{"formula": "TaNbW4Mo2", "sg": "P-4m2", "xc": "OFR2", "remark": "doubtful: it includes the strain energy of another functional's geometry", "formation enthalpy [eV atom⁻¹]": -0.1}
{"formula": "BaHSeI", "sg": "No. 186", "case": "in the unit cell of BaHSI", "xc": "DFT-PBEsol", "remark": "doubtful", "hole eff. mass (directional harmonic avg.) [m₀]": 1.886}
{"formula": "RuPtF₆", "sg": "No. 149", "xc": "DFT-r2SCAN", "theoretical E_gap [eV]": 0.0}
{"formula": "Ti2GaC", "sg": "R3m", "xc": "DFT-PBEsol", "electronic DOS in a window of about ±0.2 eV centered on the Fermi energy [states/eV per atom]": 0.323, "mean magnitude of the group velocity on the Fermi surface [10⁵ m/s]": 4.374}
{"formula": "Co4Pt5Cu", "sg": "P4/mmm", "case": "+3% biaxial strain in the (001) plane, other dimensions held", "xc": "DFT (LDA)", "E(ε) − E(0) [meV atom⁻¹]": 39.77, "mean in-plane stress (negative in compression) [GPa]": 15.31}
{"formula": "In₂Te₃ (indium sesquitelluride)", "sg": "No. 109", "xc": "DFT-PBEsol", "hole eff. mass (directional harmonic avg.) [m₀]": 0.309, "optical transition energy (median) [eV]": 3.871, "measured": "In2Te3 (F-43m): hole mass 1.23 m_e (300 K)"}
{"formula": "TiHf₂SiO₈", "sg": "No. 35", "xc": "mBJ", "hole eff. mass (directional harmonic avg.) [m₀]": 2.586}
{"formula": "InCd₂LiSe₄", "sg": "No. 121", "xc": "DFT-PBEsol", "lowest ω_opt(Γ) (< 0 if imaginary) [cm^-1]": 49.01}
{"formula": "NiAuPt₄Co₂", "sg": "No. 99", "xc": "MS1", "remark": "doubtful: it includes the strain energy of another functional's geometry", "formation enthalpy [eV atom⁻¹]": -0.2}
{"formula": "Al₃GaIn₃P₇", "sg": "No. 160", "case": "-1% (0001) biaxial strain", "xc": "DFT-PBEsol", "CBM effective mass [m₀]": 0.36}
{"formula": "C₆H₄Br₂O₂Se", "sg": "No. 7", "case": "under an applied pressure of 1 GPa", "xc": "DFT (LDA)", "theoretical min. direct gap [eV]": 2.858}
{"formula": "Ag3InAl2Se6", "sg": "I-4", "case": "at 4 GPa", "xc": "DFT-r2SCAN", "volume per atom [Å³ per atom]": 24}
{"formula": "PdNbTaSe₆", "sg": "No. 8", "case": "in the unit cell of TaNbPdS₆", "xc": "HSEsol", "electronic DOS in a window of about ±0.2 eV centered on the Fermi energy [states/eV per atom]": 0.126}
{"formula": "In₂ZnCu₂Se₅", "sg": "No. 8", "xc": "r2SCAN0", "theoretical min. direct gap [eV]": 1.587}
{"formula": "wurtzite BeO", "sg": "P63mc", "case": "-1.2% uniaxial strain along [1-100]", "xc": "MS1", "volume per atom [Å³ per atom]": 7, "measured": "unstrained BeO (P63mc): volume 6.90 Å³/atom (diffraction)"}
{"formula": "ordered Mg₀.₅Zn₀.₅Se", "sg": "No. 123", "xc": "DFT-PBEsol", "formation enthalpy [eV atom⁻¹]": -0.8}
{"formula": "Ni₃Pd₂PtFe₄", "sg": "No. 99", "xc": "MACE-MPA-0 (machine-learned potential)", "remark": "without LO-TO splitting", "highest phonon wavenumber at q = 0 (without LO–TO splitting) [cm^-1]": 237}
{"formula": "Sn₂BiAuCu", "sg": "No. 156", "xc": "PET-OMat-S (machine-learned potential)", "remark": "without LO-TO splitting", "highest phonon wavenumber at q = 0 (without LO–TO splitting) [cm^-1]": 165}
{"formula": "CuCa₂BaSi₂O₈", "sg": "No. 164", "xc": "DFT-r2SCAN", "theoretical density [g/cm3]": 4.436, "avg. NN distance rNN [Å]": 1.824, "cell length a [Å]": 5.445, "c lattice constant [Å]": 6.784, "Cu-site bond length averaged over the 6 nearest neighbours [Å]": 2.053}
{"formula": "Pt₂Ag₅", "sg": "No. 139", "case": "in the unit cell of Ag₅Cu₂", "xc": "DFT-HSE06", "theoretical E_gap [eV]": 0.0}
{"formula": "InScAg₂S₄", "sg": "No. 17", "xc": "DFT-HSE06", "theoretical E_gap [eV]": 2.4}
{"formula": "ordered TiGe₀.₄Si₀.₆", "sg": "No. 10", "case": "under an applied pressure of 1.5 GPa", "xc": "DFT-r2SCAN", "theoretical E_gap [eV]": 0.0}
{"formula": "AlWMo₄", "sg": "No. 12", "case": "-2% (001) biaxial strain", "xc": "DFT-HSE06", "volume per atom [Å³ per atom]": 15}
{"formula": "Zn4SSe2Te", "sg": "Pmm2", "xc": "WC", "remark": "without LO-TO splitting", "highest phonon wavenumber at q = 0 (without LO–TO splitting) [cm^-1]": 307}
{"formula": "Ni₃PtSi₂", "sg": "No. 187", "xc": "DFT-PBEsol", "volume per atom [Å³ per atom]": 12}
{"formula": "Ni₂CoMoSi₅", "sg": "No. 44", "xc": "DFT-r2SCAN", "formation enthalpy [eV atom⁻¹]": -0.3}
{"formula": "AlCuAgPt", "sg": "No. 47", "case": "+0.8% (001) biaxial strain", "xc": "DFT (LDA)", "volume per atom [Å³ per atom]": 14}
{"formula": "Fe₂AgSbTe₄", "sg": "No. 40", "xc": "DFT-PBEsol", "remark": "not the ground state", "formation enthalpy [eV atom⁻¹]": 0.2}
{"formula": "C₅H₁₂O₄", "sg": "No. 82", "xc": "r2SCAN+D3(BJ)", "CBM effective mass [m₀]": 0.82}
{"formula": "Lu₂Ba₂S₅", "sg": "No. 46", "xc": "SevenNet-0 (machine-learned potential)", "formation enthalpy [eV atom⁻¹]": -2.1}
{"formula": "CdCsCO₃F", "sg": "No. 187", "xc": "PBEsol+D3(BJ)", "formation enthalpy [eV atom⁻¹]": -1.8}
{"formula": "Ba2ZnSeO6", "sg": "Fm-3m", "xc": "DFT-HSE06", "optical reflectivity at a wavelength of 589 nm [%]": 15.50, "n at 589 nm": 2.246, "extinction coefficient k at 589 nm": 0.307, "n at 193 nm": 2.269, "extinction coefficient k at 193 nm": 0.224}